Formula, Space group, Method, Result, observed
Li2CuVS4, P-42m, HSE, calculated minimum direct band gap 2.68 eV; crystallographic density Dx 2.22 g cm⁻³; energy above the convex hull of competing phases 31 meV/atom, -
Mg19BeSe19S, R3m, HSE, calculated minimum direct band gap 1.47 eV, -
CuHgInTe3, C222_1, HSE, calculated minimum direct band gap 0.65 eV; crystallographic density Dx 6.56 g cm⁻³; energy above the convex hull of competing phases 2 meV/atom, -
Lu2SiO5, P21/c, HSE, calculated minimum direct band gap 6.66 eV; calculated band gap in the presence of spin-orbit coupling 6.34 eV, Lu2SiO5 (C2/c): optical gap 6.6 eV (8 K)
spinel MgCo2O4, -, HSE, calculated minimum direct band gap 4.17 eV, -
Mg2(NO3)(OH)3, P21, HSE, calculated minimum direct band gap 5.32 eV, -
CsCuO, Cmcm, r2SCAN+U, calculated minimum direct band gap 1.71 eV, -
ZnPtF6, R-3, HSE, calculated minimum direct band gap 4.37 eV; calculated band gap in the presence of spin-orbit coupling 4.28 eV, -
Cu4CdZnO8, I-4, HSE, calculated minimum direct band gap 1.83 eV, -
ZnPd3O7, Pnma, HSE, calculated minimum direct band gap 2.75 eV, -
NaGdMnTiO6, Pc, HSE, calculated minimum direct band gap 3.18 eV; calculated band gap in the presence of spin-orbit coupling 3.14 eV, -
ordered Ge0.5Si0.5, P2_1, HSE, calculated minimum direct band gap 1.12 eV, -
AgVS2, P6_3/mmc, HSE, calculated minimum direct band gap 0.21 eV, -
ordered AlSb0.5As0.5, I-42d, HSE, calculated minimum direct band gap 1.84 eV; crystallographic density Dx 4.01 g cm⁻³; energy above the convex hull of competing phases 19 meV/atom, -
LiBC, R3m, HSE, calculated minimum direct band gap 2.37 eV, -
MgBeSn2P4, I-4, r²SCAN, calculated minimum direct band gap 1.51 eV, -
InAsS, Pnma, HSE, calculated minimum direct band gap 1.73 eV, -
LaB3O6, R3, HSE, calculated minimum direct band gap 7.34 eV; crystallographic density Dx 5.10 g cm⁻³; energy above the convex hull of competing phases 37 meV/atom, "LaB3O6 (C2/c): density 4.219 g/cm³ (single crystal, calculated from X-ray cell)"
Ba2TaVO6, I4/mmm, r2SCAN+U, calculated minimum direct band gap 0.80 eV; calculated band gap in the presence of spin-orbit coupling 0.75 eV, -
SiTe, Pnma, HSE06+D3, calculated minimum direct band gap 0.36 eV; crystallographic density Dx 5.15 g cm⁻³; energy above the convex hull of competing phases 225 meV/atom, -
Mg4CuAg3Sb4, I-4m2, HSE, calculated minimum direct band gap 0.58 eV, -
Hg2NbSbO6, C2, HSE, calculated minimum direct band gap 3.14 eV; crystallographic density Dx 6.51 g cm⁻³, -
BiScSe3, P21/m, HSE, calculated minimum direct band gap 1.90 eV, -
NaGe3P3, Pmc2_1, HSE, calculated minimum direct band gap 2.14 eV, -